r²SCAN+U+rVV10 predicts that Na3MoCl6 (sodium hexachloromolybdate(III)) in P-31c has a saturation magnetisation μ_0M_s of 0.14 T. DFT-r2SCAN predicts that ScNiRuSi2 (scandium nickel ruthenium silicide) in I-4m2 has a n(Si 3p) per atom summed over filled states of 3.0 and an occupied Si 3p band center relative to the Fermi level of -4.03 eV. DFT-r2SCAN gives Ta3Sb(PO4)6 in R3 a formation energy of -2.55 eV atom⁻¹. DFT-r2SCAN predicts that intermetallic LaNiPtAl2 in P4/nmm has a D(E_F) with spin-orbit interaction of 0.68 per eV per atom and a cohesive energy per atom with spin-orbit coupling (SOC) of 5.04 eV atom⁻¹. r²SCAN+rVV10 gives Sr2Sb2Te in I4/mmm a n(Sb 5s) per atom summed over filled states of 1.8, an occupied Sb 5s band center relative to the Fermi level of -9.09 eV, a n(Sb 5p) per atom summed over filled states of 3.8, an occupied Sb 5p band center relative to the Fermi level of -2.54 eV, a n(Te 5s) per atom summed over filled states of 1.9 and an occupied Te 5s band center relative to the Fermi level of -11.12 eV. DFT-r2SCAN predicts that intermetallic Y5Au4In in P4/mmm has an electric field gradient V_zz at In of -6.19 ×10²¹ V/m², an In quadrupolar asymmetry parameter η_Q of 0.00, an absolute value of eQV_zz/h at the indium nucleus of 115 MHz and a highest zero-field quadrupole resonance frequency of the In nuclei of 19.2 MHz. DFT-r2SCAN gives intermetallic Pd2Cu2Zn3 in C2/m a reflectance at 450 nm of 55 %, a reflectance at 550 nm of 69 %, a reflectance at 633 nm of 76 % and a reflectance at 650 nm of 76 %. r²SCAN+rVV10 shifted to the HSE06 gap gives CeSe2Br2 in C2/m a calculated absorption onset energy minus bandgap of 0.14 eV, an absorption threshold for vertical transitions at α = 10 μm⁻¹ of 1.77 eV, a coefficient of direct absorption for 589 nm light of 22 per μm and a photovoltaic efficiency limit of a 0.5 μm film from direct optical transitions of 27.5 %. DFT-r2SCAN predicts that Ni2In-type MnCoSi in P63/mmc has a mean Mn Bader volume of 10.0 Å3, a mean Co Bader volume of 12.3 Å3 and a mean Si Bader volume of 12.5 Å3. DFT-r2SCAN predicts that intermetallic CoPt3 in R-3m has an on-site magnetic moment m_Co of 2.22 μ_B. In the lab, CoPt3 (Pm-3m) shows an ordered moment of 1.64 μB (for Co, polarized neutron diffraction). DFT-r2SCAN predicts that intermetallic Ca2Pd5Au2In in P4/mbm has a width of the photon-energy range with hyperbolic dispersion of 0.00 eV and an average interband ε₂ between 800 and 2500 nm of 33. DFT-r2SCAN predicts that intermetallic ZrPdGa2 in Pnma has an ε_2^inter(0.5 eV) of 49, an ε_2^inter(0.75 eV) of 35, an ε_2^inter(1 eV) of 32, an ε_2^inter(1.25 eV) of 33, an ε_2^inter(1.5 eV) of 27 and an ε_2^inter(2 eV) of 30.